Simulation summary

TlInS (space group Cmcm), biaxially strained by -1.6% in the (001) plane | r2SCAN (remark: without LO-TO splitting) | ω_max(Γ) 223 cm^-1
bismuth orthoniobate (space group C2/c) | r2SCAN (remark: without LO-TO splitting) | ω_max(Γ) 759 cm^-1 [expt.: BiNbO4 (Pnna): highest zone-centre phonon = 894 cm⁻¹ (powder, Raman scattering at room temperature)]
ScInN2 (space group Pmma) | PBEsol | incompressibility 158 GPa
Zn3Cd2In2S8 (space group F222) | PBEsol | softest optical mode frequency at q = 0 (negative if unstable) 41.15 cm^-1